DFT results

MnFe$_2$PtNi$_{12}$ in R$\bar{3}$m, #166 was studied in DFT-PBEsol, where its a-axis length equals 4.984 Å, its unit cell dimension c equals 24.44 Å, its crystallographic density D$_x$ equals 10.10 g/cm3 and its average nearest-neighbour interatomic distance equals 2.470 Å. Within DFT-r2SCAN, Sr3LaMn2O8 in Amm2 is found to have a maximum atom-resolved spin moment of 3.370 μB. Within DFT-r2SCAN, Hf$_3$SSe$_4$Te in P3m1, #156 is found to have a density of states within about 0.2 eV of the Fermi energy of 0.119 states/eV per atom. CoAg3 in Cmmm was studied in DFT-PBEsol, where its a-axis length equals 2.917 Å, its b-axis lattice constant equals 4.560 Å, its unit cell dimension c equals 9.214 Å, its crystallographic density D$_x$ equals 10.37 g/cm3 and its average nearest-neighbour interatomic distance equals 2.644 Å. ZrSeS in P-3m1 was studied in rev-vdW-DF2, where its density of states within about 0.4 eV of the Fermi energy equals 0.397 states/eV per atom. An isolated sheet of WMo$_2$S$_4$TeSe (-1.5% in-plane biaxial strain) was studied in DFT-PBEsol, where its average nearest-neighbour interatomic distance equals 2.427 Å, its z$_{max}$ − z$_{min}$ of the atomic positions equals 3.740 Å, its distance from molybdenum to the closest atom in its first coordination shell equals 2.368 Å and its distance from Mo to its farthest first-shell neighbor equals 2.699 Å. Within WC, ordered Si$_{0.5}$Ge$_{0.125}$Sn$_{0.375}$ in P2, #3 (remark: doubtful: it includes the strain energy of another functional's geometry) is found to have a ΔH$_f$ of 0.13 eV per atom. Within DFT-PBE, Ta$_3$Mo$_3$N$_4$ in P4mm, #99 ([110], [001] shear strain component = +4.5%) (remark: doubtful) is found to have a density of states within about 0.2 eV of the Fermi energy of 0.321 states/eV per atom. PbSnO3 in P4mm was studied in DFT (LDA), where its m$_e$* equals 0.25 m₀. Within DFT-PBE, Cd$_4$SSe$_2$Te in Pm, #6 (uniaxially strained by +0.75% along [010]) (remark: doubtful: the gap is so narrow that the bands may be inverted) is found to have a m$_e$* of 0.06 m₀. Within rigid-ion Morse (force field), ordered Zr$_{0.5}$Ti$_{0.5}$O$_2$ in I$\bar{4}$m2, #119 (uniaxially strained by +1.5% along [001]) is found to have a volume per atom of 13.0 Å3/atom. Within DFT-PBE, rock-salt HfC in Fm$\bar{3}$m, #225 (uniaxially strained by -1% along [001]) is found to have a lowest zone-center optical phonon frequency (negative if imaginary) of 420.0 cm-1. W$_3$SnSe$_5$Te$_3$ in Pm, #6 (uniaxially strained by -1.5% along [010]) was studied in PBE+D3(BJ), where its distance from W to its farthest first-shell neighbor equals 2.766 Å and its mean ε$_{trans}$ equals 0.330 %. Within DFT-PBEsol, Mn3Fe3Ni4 in P4/mmm (+2.4% uniaxial strain along [110]) (remark: doubtful) is found to have a magnetic moment of 0.97 μB per atom. MnFeC2O6 in R-3 was studied in DFT-PBEsol, where its volume per atom equals 9.7 Å3/atom. Within DFT-PBEsol, Ni$_2$InSb in Pmm2, #25 (at p = 4 GPa) is found to have a volume per atom of 15.7 Å3/atom. K2NiF4-type Ca$_2$SiO$_4$ (under biaxial strain of +1% in the (110) plane) was studied in DFT-r2SCAN, where its m$_e$* equals 0.63 m₀. GePb4 in R-3m was studied in DFT-PBEsol, where its ΔH$_f$ equals 0.32 eV per atom. Within PBE+D3, Cd in R$\bar{3}$m, #166 (remark: doubtful) is found to have a Fermi velocity averaged over the Fermi surface of 15.29 10⁵ m/s. Within MACE-MPA-0+D3(BJ) (machine-learned potential), ZrPtS$_4$ in P2/m, #10 (+2.4% uniaxial deformation along [010], cell otherwise fixed) is found to have an elastic strain energy of 5.636 meV atom⁻¹ and a uniaxial stress (tension positive) of 3.674 GPa. InGa$_5$As$_3$Sb$_3$ in Cm, #8 was studied in SevenNet-0 (machine-learned potential), where its lowest zone-center optical phonon frequency (negative if imaginary) equals 46.04 cm-1. Sc$_2$InAl$_2$N$_5$ in R$\bar{3}$m, #166 (uniaxially strained by +1% along [0001]) was studied in MACE-MPA-0 (machine-learned potential), where its volume per atom equals 10.7 Å3/atom. Within DFT-PBE, Rb$_2$SrPbBr$_6$ in P2$_1$/c, #14 is found to have an a-axis length of 11.63 Å, a b-axis lattice constant of 8.093 Å, a unit cell dimension c of 8.489 Å, a crystallographic density D$_x$ of 3.929 g/cm3, an average nearest-neighbour interatomic distance of 3.140 Å and a β angle of the conventional unit cell of 90.48 °. Within PBE0, CuPt-ordered InP$_{0.5}$As$_{0.5}$ (+1% uniaxial deformation along [0001], cell otherwise fixed) is found to have a calculated lowest direct band-gap energy E$_{dir}$ of 1.163 eV. PbF$_4$ in I4/mmm, #139 was studied in PET-MAD-S 1.6+D3(BJ) (machine-learned potential), where its volume per atom equals 14.7 Å3/atom. In the lab, it shows a volume of 14.48 Å³/atom (diffraction). Within DFT-PBE, ordered Zr$_{0.5}$Ti$_{0.5}$Si$_2$ in Amm2, #38 is found to have an a-axis length of 3.626 Å, a b-axis lattice constant of 3.624 Å, a unit cell dimension c of 14.24 Å, a crystallographic density D$_x$ of 4.463 g/cm3, an average nearest-neighbour interatomic distance of 2.544 Å and a distance from titanium to the closest atom in its first coordination shell of 2.621 Å. cubic perovskite BaZrO$_3$ was studied in DFT-PBEsol, where its m$_e$* equals 0.50 m₀. Within LAK, MnRh$_2$Sn in Fm$\bar{3}$m, #225 (fixed MnRh$_2$Ge cell) is found to have a density of states within about 0.2 eV of the Fermi energy of 0.244 states/eV per atom, a Fermi velocity averaged over the Fermi surface of 7.015 10⁵ m/s, a spin polarization near E$_F$ of 61.66 % and a maximum atom-resolved spin moment of 3.887 μB. Within r²SCAN+D3(BJ), In$_7$GaTe$_4$Se$_4$ in Pm, #6 (uniaxially strained by +1% along [100]) is found to have a volume per atom of 32.3 Å3/atom. pyrite-type RuS2 in Pa-3 (started as pyrite) was studied in B3LYP, where its calculated lowest direct band-gap energy E$_{dir}$ equals 2.623 eV. When RuS2 (Pa-3) is measured, the smallest direct gap is 1.85 eV. Within DFT-r2SCAN, CsKHCl in P4mm, #99 (uniaxially strained by +2.4% along [001]) (remark: doubtful) is found to have a harmonic mean of the directional hole effective masses of 1.202 m₀. Within DFT-PBE, NaBaHfBiO$_6$ in F$\bar{4}$3m, #216 (uniaxially strained by -1.5% along [110]) is found to have a volume per atom of 14.5 Å3/atom.